Cs<sub>2</sub>AgBiBr<sub>6</sub> (space group #225), at 4.5 GPa; DFT-PBEsol; total (electronic + ionic) dielectric constant 12
Rb3CoH6 (space group Fm-3m), at 3 GPa; DFT-r2SCAN; calculated band gap E<sub>g</sub> 2.7 eV
Pd<sub>2</sub>Pt<sub>6</sub>Zr (space group #44); PET-MAD-S 1.6 (machine-learned potential); shear modulus (VRH average) 71.06 GPa; Hill Young's modulus E<sub>H</sub> 190.0 GPa; ν<sub>VRH</sub> 0.337; v<sub>L</sub> (polycrystal) 4.087 km s⁻¹; polycrystalline shear wave velocity 2.026 km s⁻¹; Debye temperature (elastic) 270.3 K
Pr<sub>2</sub>SeH<sub>4</sub> (space group #166); DFT-r2SCAN; formation energy -1.1 eV atom⁻¹
C<sub>4</sub>H<sub>5</sub>N<sub>3</sub>O<sub>5</sub> (space group #2); rVV10 (remark: doubtful); lattice parameter c 8.128 Å [experiment: a = 6.302, b = 6.923, c = 8.233 Å (single crystal, 170 K, single-crystal X-ray diffraction, on the paper's own axes)]
C<sub>12</sub>H<sub>8</sub>N<sub>2</sub>O<sub>4</sub> (space group #2), at 2 GPa; r²SCAN+D3(BJ) (remark: doubtful); direction-averaged hole mass m<sub>h</sub> (harmonic mean) 6.225 m_e
PdBr<sub>2</sub> (space group #205); DFT-r2SCAN; density of states N(E) averaged over approximately E<sub>F</sub> ± 0.4 eV 0.647 states/eV per atom; elastic modulus C<sub>11</sub> 55.50 GPa; elastic modulus C<sub>12</sub> 72.91 GPa; elastic modulus C<sub>44</sub> 11.35 GPa
C<sub>14</sub>H<sub>14</sub>Cl<sub>2</sub>HgN<sub>2</sub>O (space group #2); HSE06+D3; calculated direct band gap 2.979 eV